- Mg$_2$N$_3$P (Cmc2$_1$, no. 36), Cd-for-P substitution ($\mathrm{Cd_{P}}$), 25% Cd-doped: WC net μ$_{spin}$ per cell 3 μB, highest spin moment of any atom 0.749 μB
- D019 Co$_3$Mo (P6$_3$/mmc, no. 194), Mn-for-Mo substitution ($\mathrm{Mn_{Mo}}$), on 1 of 6 sublattice sites: SevenNet-l3i5 (machine-learned potential) substitution energy E$_{sub}$ 0.42 eV
- Al$_5$As$_6$In$_2$Sb (R3m, no. 160): SevenNet-0+D3(BJ) (machine-learned potential) formation energy -0.30 eV/atom
- U$_2$Pd$_2$Sn intermetallic (P4/mbm, no. 127), (100)-oriented surface, 3.7-Å-thick slab: GAM calculated band gap 0.00 eV; vs measured: bulk U2Pd2Sn (P4/mbm): band gap = 0 eV (a metal, no gap)
- Hf$_2$S$_5$SeSn (Cm, no. 8): rVV10 lowest zone-center optical phonon frequency (negative if imaginary) 40.81 cm^-1
- Hf$_3$S$_8$Te$_2$Zr$_2$ (P-3m1, no. 164): DFT-LDA D(E) averaged from about 0.4 eV below to about 0.4 eV above E$_F$ 0.221 states/eV per atom
- magnesium copper phosphide (MgCu$_4$P$_2$) (P4$_2$/mnm, no. 136), (001)-oriented surface, 9.3-Å-thick slab: vdW-DF-C09 (remark: doubtful: it includes the strain energy of another functional's geometry) γ$_{surf}$ 1.38 J/m²
- calcium silver gallium nitride (Ca$_2$AgGaN) (P2$_1$/m, no. 11), (001)-oriented surface, 22.1-Å-thick slab: vdW-DF-C09 (remark: doubtful: it includes the strain energy of another functional's geometry) γ$_{surf}$ 0.91 J/m²
- S$_3$SeSnZr (Pmn2$_1$, no. 31), neutral Zr self-interstitial ($\mathrm{Zr_{i}}$), 24 atoms/cell: r²SCAN calculated gap between the highest occupied and lowest unoccupied levels 0.000 eV
- PtAgCu$_2$ intermetallic (P4/mmm, no. 123), (110)-oriented surface, 7.9-Å-thick slab: HISS (remark: doubtful: it includes the strain energy of another functional's geometry) γ$_{surf}$ 1.44 J/m²
- O3-NiO$_2$, two-dimensional crystal, 4L: LAK hole effective mass m$_h$* harmonically averaged over directions 3.374 mₑ
- scheelite-type CaMoO4 (I41/a), Al substituting for Mo, 12.5% Al: HSE lattice constant a 5.233 angstrom, lattice parameter c 11.49 angstrom, mean dopant-site bond length (CN = 4) 1.769 angstrom, relative change in mean atomic volume -0.008 %
- C$_2$N$_2$Ti$_3$V (Cm, no. 8): GGA-PBEsol elastic Debye temperature θ$_D$ 958.4 K
- BaMoF6, (11-20) film, about 11 Å thick (on the ordered crystal's own axes), with Cl for the outermost F: HISS E$_{vac}$ − E$_{CBM}$ 6.57 eV
- Mg3CrN4 (Pmn21): vdW-DF3-opt2 calculated largest spacing between adjacent energy levels near the Fermi level 1.730 eV, calculated gap between the highest occupied and lowest unoccupied levels 1.730 eV
- Pt$_2$NiCuAl$_6$ intermetallic (Cm, no. 8): GGA-PBEsol D(E) averaged from about 0.2 eV below to about 0.2 eV above E$_F$ 0.214 states/eV per atom, G$_H$ 81.77 GPa, modulus of elasticity (Hill average) 206.6 GPa, VRH Poisson's ratio 0.264, polycrystalline longitudinal sound velocity 5.849 km s⁻¹, S-wave velocity of the polycrystalline material 3.314 km s⁻¹
- Ag$_2$BiNa$_4$Sb (Amm2, no. 38): BEEF-vdW hole effective mass m$_h$* harmonically averaged over directions 0.425 mₑ
- lithium magnesium zinc nitride (Li$_2$MgZnN$_2$) (R3m, no. 160), (11-20)-oriented surface, 3.5-Å-thick slab: SCAN+rVV10 E$_{vac}$ − E$_{VBM}$ 3.28 eV
- barium aluminum silicide (BaAl$_2$Si$_2$) (I4/mmm, no. 139), (101)-oriented surface, 4.0-Å-thick slab: HSE (remark: doubtful: it includes the strain energy of another functional's geometry) γ$_{surf}$ 0.89 J/m²
- ZrRhGa intermetallic (P-62m, no. 189), (10-10)-oriented surface, 18.7-Å-thick slab: HSE12s D(E) averaged from about 0.2 eV below to about 0.2 eV above E$_F$ 0.508 states/eV per atom
- gallium selenide (GaSe$_2$) (P-1, no. 2): rVV10 (remark: doubtful: it relaxed to a cell whose proportions differ from the given one's by over 8%) atomic volume 26.4 Å³/atom
- In8GaSn6 (R-3), Cd substituting for In (13-fold site), 1 in 16: DFT-LDA (remark: doubtful: it includes the strain energy of another functional's geometry) substitution energy E$_{sub}$ 0.12 eV
- Ru$_2$Al$_3$ intermetallic (I4/mmm, no. 139), Ta-for-Ru substitution ($\mathrm{Ta_{Ru}}$), on 1 of 10 sublattice sites: GGA-PBEsol substitution energy E$_{sub}$ 1.75 eV
- NbPd$_2$ intermetallic (Immm, no. 71): PBEsol+DMFT maximum long-time d-shell magnetic moment in the paramagnetic phase 0.098 μB, maximum equal-time d-shell moment 1.758 μB
- cesium magnesium cadmium arsenide (CsMg$_2$Cd$_2$As$_3$) (Pmmm, no. 47): GGA-PBEsol calculated largest spacing between adjacent energy levels near the Fermi level 0.607 eV, calculated gap between the highest occupied and lowest unoccupied levels 0.607 eV
- Mg$_4$IrCu intermetallic (I422, no. 97), Ag-for-Mg substitution ($\mathrm{Ag_{Mg}}$), on 1 of 32 sublattice sites: BLYP D(E) averaged from about 0.4 eV below to about 0.4 eV above E$_F$ 0.276 states/eV per atom
- titanium arsenide (Ti$_3$As) (I-4, no. 82), Nb-for-Ti substitution ($\mathrm{Nb_{Ti}}$) (next to 2 As and 10 Ti), on 1 of 24 sublattice sites: PET-OMat-S (machine-learned potential) substitution energy E$_{sub}$ 0.08 eV
- radium scandium platinum oxide (Ra$_2$ScPtO$_6$) (Fm-3m, no. 225): HSE D(E) averaged from about 0.4 eV below to about 0.4 eV above E$_F$ 0.526 states/eV per atom
- Nb$_5$Mo$_4$Al intermetallic (P4/mmm, no. 123), (101)-oriented surface, 9.5-Å-thick slab: r²SCAN D(E) averaged from about 0.2 eV below to about 0.2 eV above E$_F$ 0.926 states/eV per atom
- ordered In$_{0.5}$Ga$_{0.5}$As (C222, no. 21), neutral antisite In on the As sublattice ($\mathrm{In_{As}}$) (site 2 of 2), 24 atoms/cell: DSH calculated gap between the highest occupied and lowest unoccupied levels 0.000 eV, net μ$_{spin}$ per cell 0.000 μB, highest spin moment of any atom 0.000 μB
- CuSbSe (Pnma, no. 62): GGA-PBEsol bulk modulus B$_0$ 60 GPa
- Sr2RhAuN (P4/mmm): HISS+SOC calculated band gap 0.00 eV